Simulation summary

r2SCAN gives Ba₃Sr₂Ca₄Mg₃Si₆O₂₄ in No. 143 a bulk modulus of 112 GPa.
r2SCAN predicts that the (10-1) surface of ScTi4N6 in C2/m has an electron work function of 3.27 eV.
r2SCAN gives Mg₃In₂S₆ in No. 5 an electronic dielectric permittivity ε_el (r2SCAN meta-GGA) of 6.13.
r2SCAN+rVV10 predicts that a neutral Se vacancy defect in Ta₂Te₂Se in No. 12 (Se-rich conditions) has a formation energy E_f of 3.56 eV.
r2SCAN gives the (110) surface of La2HfO5 in Pnma a surface energy γ of 0.96 J/m².
r2SCAN gives a TiIn(101) slab in No. 123 (remark: on (101), next to Ti) a r2SCAN energy of H₂O fragments coadsorbed on neighboring sites of -2.28 eV.
r2SCAN+rVV10 predicts that Sc₄GeS₃ in No. 12 has a density of 3.93 g cm⁻³, a decomposition energy ΔE_d (compound minus competing phases) of 12 meV per atom, a cohesive energy of 5.64 eV atom⁻¹ and a total density of states (TDOS) at E_F of 0.35 per eV per atom.
PBEsol gives spinel zinc gallium oxide in No. 227 a bulk modulus of 187 GPa. In experiments on ZnGa2O4 (Fd-3m), the bulk modulus is 233 GPa (spinel).
r2SCAN+U+rVV10 predicts that beta-ferrous molybdate in No. 12 has a density of 4.39 g cm⁻³ and a decomposition energy ΔE_d (compound minus competing phases) of 40 meV per atom. Measurements on it find a density of 4.368 g/cm³ (β (MnMoO4 type, monoclinic), X-ray density).
r2SCAN gives LaPd₂Ga in No. 62 a total magnetic moment per atom of 0.00 μB/atom.
r2SCAN gives Mo₅Mn₆Si₈ in No. 62 a density of 6.94 g cm⁻³, a decomposition energy ΔE_d (compound minus competing phases) of 6 meV per atom, a cohesive energy of 4.87 eV atom⁻¹ and a total density of states (TDOS) at E_F of 0.57 per eV per atom.
HSE06 gives Ag₃Ge₅P₆ in No. 217 a cell volume per atom of 19.9 A^3/atom. Experimentally, it has a volume of 19.64 Å³/atom (diffraction).
r2SCAN gives Ti₃V₂Ge₃ in No. 193 a ρλ product of 35.6 10⁻¹⁶ Ω m², a best-axis ρλ product of 21.7 10⁻¹⁶ Ω m², a ρλ along the worst axis of 52.4 10⁻¹⁶ Ω m² and a spin polarization of the current (negative for minority spin) of 0.00 %.
r2SCAN predicts that Mn₃WO₆ in No. 146 has a total magnetic moment per atom of 0.00 μB/atom.
r2SCAN gives LaCu2Ge2 in I4/mmm an elastic shear modulus of 57 GPa and an elastic modulus (E) of 144 GPa.
r2SCAN with independent particles and HSE06's gap, where absorption reaches 1 per μm predicts that Sc₄Ti₃O₁₂ in No. 2 (gap: HSE06, wavelength: 589, thickness: 500) has a photon energy at α = 1 × 10⁴ cm⁻¹ of 4.63 eV.